Calculated properties

ZnSiN₂ (zinc silicon nitride) (P3m1), under uniaxial strain of -1% in the [0001] direction by LDA → calculated band gap 1.12 eV
Fe2Co3Pt3 (P-4m2) by PBEsol → net moment 1.48 μB per atom
TiHfSi4 (F222) by PET-MAD-S 1.6 (machine-learned potential) → volume 15.1 Å³ per atom
N2 Nb1 Ti1 (P4/mmm) by rev-vdW-DF2 → volume 10.3 Å³ per atom
L10 NiFe (P4/mmm), +1.5% biaxial strain in the (100) plane by WC → density of states within about 0.2 eV of the Fermi level 0.652 states/eV per atom, mean Fermi velocity 4.531 10⁵ m/s, spin polarisation near the Fermi level -29.37 %, largest spin moment on one atom 2.557 μB [experiment: unstrained Fe0.5Ni0.5 (alloy, Fm-3m): ordered moment 2.54 μB (single crystal, for Fe, 300 K, disordered, neutron scattering)]
rock-salt HfN (Fm-3m) by LDA → bulk modulus 311 GPa [experiment: bulk modulus 260 GPa]
zinc-blende ZnO, under uniaxial strain of +3% in the [111] direction by PET-OMat-S (machine-learned potential) (remark: without LO-TO splitting) → top optical phonon 353 cm⁻¹ [experiment: ZnO (P63mc): highest zone-centre phonon 552 cm⁻¹ (the silent B1 mode, at 10 K, by inelastic neutron scattering, on a single crystal)]
ferroelectric LiNbO3 (R3c), +1.5% biaxial strain in the (11-20) plane by PBEsol → hole mass (harmonic mean over directions) 1.905 m_e, energy relative to the unstrained cell 3.109 meV/atom, mean in-plane stress, positive in tension 3.480 GPa
Cu1 Ga1 Ni1 Pt1 (F4̄3m) by PBE → energy of formation -0.34 eV per atom
ordered MnZr₀.₅Ti₀.₅O₃ (R3), under biaxial strain of +3.6% in the (0001) plane, other dimensions fixed by PBEsol (remark: not the ground state) → net moment 1.00 μB per atom
Cu1 Ga1 S1 Se1 (Pmm2), +2% equibiaxial strain in (001) by MS2 (remark: doubtful: the gap is so narrow that the bands may be crossed or inverted) → calculated smallest direct gap 0.119 eV [experiment: unstrained Cu1 Ga1 S1 Se1 (I-42d): optical gap 1.92 eV (temperature not clearly stated, probably 77 K, absorption)]
ordered WSe₁.₅Te₀.₅, atomically thin sheet, strained +3.2% along both in-plane axes by RPBE (remark: doubtful) → hole mass (harmonic mean over directions) 2.176 m_e